Calculated properties

Calculations on C<sub>4</sub>H<sub>9</sub>NO<sub>4</sub>Se (Pc, No. 7) (external pressure of 1.5 GPa) with r²SCAN+D3(BJ) yield a volume of 9.0 Å3/atom.
With PBEsol, we obtain for Y<sub>2</sub>Co<sub>2</sub>O<sub>5</sub> (P4<sub>2</sub>/m, No. 84) a volume of 11.2 Å3/atom.
Calculations on Ba<sub>2</sub>PbWO<sub>6</sub> (C2/m, No. 12) with HSE06 yield a volume of 16.1 Å3/atom.
Calculations on aluminum titanate (Pnnm, No. 58) with r2SCAN yield a volume of 11.7 Å3/atom.
With rSCAN, we obtain for tin diselenide (Fd-3m, No. 227) a volume of 27.2 Å3/atom. In experiments on SnSe2 (P-3m1), the volume is 25.74 Å³/atom (diffraction).
With LDA, we obtain for CoPd2NiSi4 (Pm) a volume of 12.9 Å3/atom.
With r2SCAN, we obtain for TiPt2Al4 (R-3m) a volume of 15.7 Å3/atom.
With EAM (force field), we obtain for Fe<sub>9</sub>Mo<sub>3</sub>Co<sub>2</sub> (Amm2, No. 38) (external pressure of 10 GPa) a volume of 11.8 Å3/atom.
Calculations on CaMg5As4 (P-3m1) with LDA yield a volume of 21.3 Å3/atom.
Calculations on MgZn<sub>6</sub>Se<sub>5</sub>Te<sub>2</sub> (R3m, No. 160) with PBEsol yield a volume of 24.5 Å3/atom.
With PBEsol, we obtain for Cs<sub>3</sub>Na<sub>6</sub>SbAs<sub>2</sub>O<sub>12</sub> (I222, No. 23) a volume of 17.3 Å3/atom.
Calculations on 8H-zinc sulfide (P6<sub>3</sub>mc, No. 186) (biaxially strained by +1.2% in the (11-20) plane) with HSE06 yield a volume of 20.2 Å3/atom. In experiments on unstrained ZnS (8-layer polytype, P63mc), the volume is 19.71 Å³/atom (diffraction).